Computed values

Task: estimate the PBEsol result for BaAg₅ intermetallic (P6/mmm, no. 191) (biaxially strained by -1.6% in the (0001) plane).
Answer: mean atomic volume 21.3 Å3/atom
Experiment gives unstrained BaAg5 (P6/mmm) a volume of 22.42 Å³/atom (diffraction).

Task: estimate the MACE-MPA-0 (machine-learned potential) result for NiCu₂Al intermetallic (R-3m, no. 166) (uniaxial strain ε = +1.5% along [0001]).
Answer: mean atomic volume 12.6 Å3/atom

Task: estimate the PBEsol result for ordered Hg₀.₅Zn₀.₅Se (P3m1, no. 156) (biaxially strained by -1.6% in the (10-10) plane).
Answer: mean atomic volume 25.2 Å3/atom

Q: What does WC give for half-Heusler PdMnSb (F-43m)?
A: The mean atomic volume is 19.3 Å3/atom.
Experiment gives it a volume of 20.16 Å³/atom (diffraction).

Q: What does SevenNet-0 (machine-learned potential) give for purple gold (AuAl₂)?
A: The mean atomic volume is 18.6 Å3/atom.
In the lab, AuAl2 (Fm-3m) shows a volume of 18.00 Å³/atom (diffraction).

Task: estimate the CHGNet 0.3.0 (machine-learned potential) result for the hafnium vanadium oxide HfVO₄ (P4/mmm, no. 123) (3 GPa).
Answer: mean atomic volume 10.0 Å3/atom

Task: estimate the PBE result for the lithium germanide Li₉Ge₄ (P6₃/mmc, no. 194) (uniaxial strain ε = -1.2% along [0001]).
Answer: mean atomic volume 15.7 Å3/atom
When unstrained Li9Ge4 (Cmcm) is measured, the volume is 16.61 Å³/atom (diffraction).

Task: estimate the LDA result for AuGaNI (R3m, no. 160) (remark: doubtful: it relaxed to a cell whose proportions differ from the given one's by over 8%).
Answer: mean atomic volume 19.2 Å3/atom

Task: estimate the PET-OMAD-S (machine-learned potential) result for VHfCN (R3m, no. 160).
Answer: mean atomic volume 10.2 Å3/atom

Q: What does PBE give for TaSiC₂ (P6₃mc, no. 186)?
A: The mean atomic volume is 12.4 Å3/atom.

Q: What does r2SCAN+rVV10 give for diamond cubic Si?
A: The mean atomic volume is 20.0 Å3/atom.
Experiment gives it a volume of 20.02 Å³/atom (298 K, diffraction).

Task: estimate the rev-vdW-DF2 result for the zirconium carbide ZrC (R3m, no. 160).
Answer: mean atomic volume 13.3 Å3/atom
Measurements on ZrC (Fm-3m) find a volume of 12.98 Å³/atom (298 K, diffraction).

Q: What does r²SCAN give for the cesium antimonide CsSb (P6₃/mmc, no. 194)?
A: The mean atomic volume is 75.0 Å3/atom.
In the lab, CsSb (P212121) shows a volume of 46.16 Å³/atom (diffraction).

Task: estimate the PBEsol result for β-Si₃N₄ (biaxially strained by +2% in the (11-20) plane).
Answer: mean atomic volume 10.7 Å3/atom
In the lab, unstrained Si3N4 (P63/m) shows a volume of 10.39 Å³/atom (200 K, diffraction).

Task: estimate the PBEsol result for Pb₃Sn₃S₅Se (Cm, no. 8).
Answer: mean atomic volume 25.2 Å3/atom

Q: What does PBE give for wurtzite CdS (P63mc)?
A: The mean atomic volume is 26.2 Å3/atom.
In experiments on it, the volume is 25.12 Å³/atom (diffraction).

Q: What does PET-MAD-S 1.6 (machine-learned potential) give for CaHgBi intermetallic (F-43m, no. 216)?
A: The mean atomic volume is 30.7 Å3/atom.

Task: estimate the MACE-MPA-0 (machine-learned potential) result for RuCu intermetallic (R-3m, no. 166).
Answer: mean atomic volume 13.2 Å3/atom

Q: What does PBE+D3(BJ) give for ordered GaSe₀.₅S₀.₅ (P6₃mc, no. 186)?
A: The mean atomic volume is 23.2 Å3/atom.

Task: estimate the PET-OMat-S (machine-learned potential) result for Sc₃Al intermetallic (P6₃/mmc, no. 194).
Answer: mean atomic volume 21.8 Å3/atom

Task: estimate the LAK result for MgCuN (F-43m).
Answer: mean atomic volume 11.3 Å3/atom

Q: What does PBEsol give for Ga₂NP (P-3m1, no. 164)?
A: The mean atomic volume is 12.9 Å3/atom.

Task: estimate the MACE-MPA-0 (machine-learned potential) result for the tantalum tungsten nitride Ta₃W₂N₅ (Amm2, no. 38).
Answer: mean atomic volume 10.4 Å3/atom

Task: estimate the PBEsol result for ThGa intermetallic (Pnma, no. 62) (uniaxial strain ε = -0.75% along [001]).
Answer: mean atomic volume 24.6 Å3/atom
Experiment gives unstrained ThGa (Pnma) a volume of 25.58 Å³/atom (diffraction).